## NbCoSi (space group No. 129)
PBEsol results
E_form: -0.8 eV atom⁻¹

## HfZr2Se5S (space group No. 8)
LDA results
remark: doubtful: it includes the strain energy of another functional's geometry
E_form: -1.4 eV atom⁻¹

## Sc2Pt4ZnCd (space group Cmmm)
rMS-RPBEl results
E_form: -0.9 eV atom⁻¹

## KTlLi4Nb2S8 (space group Pm)
PET-MAD-S 1.6 (machine-learned potential) results
E_form: -1.3 eV atom⁻¹

## Ga2SiS (space group No. 122)
PET-OMat-S (machine-learned potential) results
E_form: -0.3 eV atom⁻¹

## La2Sb (space group No. 129)
optB88-vdW results
E_form: -0.9 eV atom⁻¹
lab value: La2Sb (I4/mmm): formation enthalpy -293.8 kJ/mol (300 K, direct-reaction isoperibol calorimetry)

## ordered Ga0.75Al0.25P0.25As0.75 (space group No. 25)
HSE06 results
remark: doubtful: it includes the strain energy of another functional's geometry
E_form: -0.5 eV atom⁻¹

## BaLaZn2Sn2 (space group No. 164)
HSE06 results
E_form: -0.7 eV atom⁻¹